Calculated properties

Task: estimate the TPSS result for rock-salt magnesium oxide.
Answer: average volume per atom 9 Å³/atom
As measured, MgO (Fm-3m) has a volume of 9.35 Å³/atom (300 K, diffraction).

Q: What does PET-OMAD-S (machine-learned potential) give for WN (space group P63mc)?
A: The average volume per atom is 11 Å³/atom.
Experiment gives WN (P-6m2) a volume of 10.23 Å³/atom (diffraction).

Q: What does GFN1-xTB (tight binding) give for Sn (space group Ia-3)?
A: The average volume per atom is 30 Å³/atom.
In experiments on Sn (I41/amd), the volume is 27.05 Å³/atom (diffraction).

Task: estimate the PET-OMAD-S (machine-learned potential) result for Ag$_{5}$As (space group R32, no. 155) (under biaxial strain of -1.6% in the (0001) plane).
Answer: average volume per atom 17 Å³/atom

Q: What does PET-MAD-S 1.6 (machine-learned potential) give for PtGe (space group P-3m1)?
A: The average volume per atom is 20 Å³/atom.
In the lab, PtGe (Pnma) shows a volume of 16.08 Å³/atom (diffraction).

Q: What does PET-OMat-S (machine-learned potential) give for YPb2TaO6 (space group P4/mmm) (at 4 GPa)?
A: The average volume per atom is 15 Å³/atom.

Q: What does PBE give for inverse Heusler Mn2CoSi (space group F-43m)?
A: The average volume per atom is 11 Å³/atom.

Task: estimate the LDA result for CoNi$_{2}$AgAl$_{4}$ (space group P4/mmm, no. 123).
Answer: average volume per atom 12 Å³/atom